With r²SCAN, we obtain for Al$_5$C$_3$N [P6$_3$mc, hexagonal] a lattice constant a of 3.287 Å, a lattice constant c of 21.66 Å, a density of 3.031 g/cm³ and a mean distance to the nearest neighbour of 1.921 Å. Experimentally, it has a = 3.285, c = 21.65 Å (E9_4) and a density of 3.039 g/cm³ (X-ray density, X-ray diffraction).
Calculations on ordered In$_{0.5}$Ga$_{0.5}$Te$_{0.75}$S$_{0.25}$ [Fmm2, orthorhombic] with r²SCAN yield a lattice constant a of 6.583 Å, a lattice constant b of 11.89 Å, a lattice constant c of 12.02 Å, a density of 5.536 g/cm³ and a mean distance to the nearest neighbour of 2.677 Å.
With GGA-PBEsol, we obtain for Ni$_3$Co$_4$Ag [P3m1, trigonal] (-0.75% biaxial strain in the (0001) plane) a lattice constant a of 2.502 Å, a lattice constant c of 16.43 Å, a density of 9.689 g/cm³, a mean distance to the nearest neighbour of 2.443 Å, a shortest distance from Ag to its first shell of neighbours of 2.502 Å and a longest distance from Ag to its first shell of neighbours of 2.731 Å.
Calculations on Fe3Sn2 [R-3m] with GGA-PBEsol yield a lattice constant a of 5.248 Å, a lattice constant c of 19.44 Å, a density of 8.702 g/cm³, a mean distance to the nearest neighbour of 2.570 Å, a shortest distance from Sn to its first shell of neighbours of 2.630 Å and a longest distance from Sn to its first shell of neighbours of 3.032 Å. When it is measured, a = 5.34, c = 19.8 Å.
Calculations on cubic indium(III) nitride (at 5 GPa) with r²SCAN yield a lattice constant a of 4.944 Å, a density of 7.080 g/cm³, a mean distance to the nearest neighbour of 2.141 Å, a shortest distance from In to its first shell of neighbours of 2.141 Å, a longest distance from In to its first shell of neighbours of 2.141 Å and a change in volume of -3.261 %. Experimentally, InN (cubic, F-43m) at ambient pressure has a = 4.98 Å (300 K) and a density of 6.97 g/cm³ (X-ray).
With r²SCAN, we obtain for GaIn$_5$Sb$_6$ [P3m1, trigonal] a lattice constant a of 4.575 Å, a lattice constant c of 22.65 Å, a density of 5.557 g/cm³, a mean distance to the nearest neighbour of 2.793 Å, a shortest distance from Ga to its first shell of neighbours of 2.682 Å and a longest distance from Ga to its first shell of neighbours of 2.760 Å.
With r²SCAN, we obtain for NiPd4In [Cmmm] (at 1.5 GPa) a lattice constant a of 3.996 Å, a lattice constant b of 11.16 Å, a lattice constant c of 3.992 Å, a density of 11.18 g/cm³, a mean distance to the nearest neighbour of 2.698 Å and a shortest distance from Pd to its first shell of neighbours of 2.697 Å.
Calculations on Rh$_2$IrSc [P4/mmm, tetragonal] with r²SCAN yield a lattice constant a of 3.911 Å, a lattice constant c of 3.889 Å, a density of 12.37 g/cm³ and a mean distance to the nearest neighbour of 2.758 Å.
Calculations on ordered BaSn$_{0.25}$Ge$_{0.75}$O$_3$ [P1, triclinic] (-1% biaxial strain in the (001) plane) with HSE yield a lattice constant a of 4.462 Å, a lattice constant b of 5.819 Å, a lattice constant c of 13.36 Å, a density of 5.159 g/cm³, a mean distance to the nearest neighbour of 1.945 Å and a shortest distance from Ge to its first shell of neighbours of 1.710 Å.
With HSE06+D3, we obtain for Zr$_2$HfS$_5$Te [P1, triclinic] (-2% biaxial strain in the (001) plane) a lattice constant a of 6.273 Å, a lattice constant b of 6.274 Å, a lattice constant c of 7.323 Å, a density of 4.962 g/cm³, a mean distance to the nearest neighbour of 2.560 Å and a shortest distance from Hf to its first shell of neighbours of 2.509 Å.
Calculations on InGa3N2As2 [Cm] (at 3 GPa) with r²SCAN yield a lattice constant a of 13.05 Å, a lattice constant b of 3.724 Å, a lattice constant c of 6.280 Å, a density of 6.064 g/cm³, a mean distance to the nearest neighbour of 2.102 Å and a mean distance from the Ga site to its first shell of neighbours of 2.073 Å.
Calculations on ruthenium(VIII) oxide [C2/c, monoclinic] (+1.5% uniaxial strain along [100]) with r2SCAN+D3(BJ) yield a lattice constant a of 9.281 Å, a lattice constant b of 4.295 Å, a lattice constant c of 8.264 Å, a density of 3.736 g/cm³, a mean distance to the nearest neighbour of 1.688 Å and a shortest distance from Ru to its first shell of neighbours of 1.688 Å. As measured, unstrained RuO4 (monoclinic, C2/c) has a density of 3.29 g/cm³ (relative density).
With HSE, we obtain for Cs6TeSO8F2 [F-43m] a lattice constant a of 12.21 Å, a density of 4.097 g/cm³, a mean distance to the nearest neighbour of 2.261 Å, a shortest distance from S to its first shell of neighbours of 1.478 Å and a longest distance from S to its first shell of neighbours of 1.478 Å.
Calculations on BiPbRb [P6$_3$mc, hexagonal] (+2% biaxial strain in the (11-20) plane) with HSE yield a lattice constant a of 4.765 Å, a lattice constant c of 13.71 Å, a density of 6.283 g/cm³, a mean distance to the nearest neighbour of 3.300 Å, a shortest distance from Bi to its first shell of neighbours of 3.082 Å and a longest distance from Bi to its first shell of neighbours of 3.113 Å.
Calculations on Cd$_2$ZnCo$_2$La$_4$ [Pm, monoclinic] (-3% biaxial strain in the (001) plane) with r²SCAN yield a lattice constant a of 7.321 Å, a lattice constant b of 3.741 Å, a lattice constant c of 8.363 Å, a density of 7.333 g/cm³, a mean distance to the nearest neighbour of 2.735 Å and a shortest distance from Cd to its first shell of neighbours of 2.876 Å.
With r²SCAN, we obtain for In$_5$N$_3$As$_2$ [C2, monoclinic] a lattice constant a of 11.95 Å, a lattice constant b of 5.444 Å, a lattice constant c of 8.489 Å, a density of 6.418 g/cm³, a mean distance to the nearest neighbour of 2.272 Å and a β of the conventional cell of 134.2 °.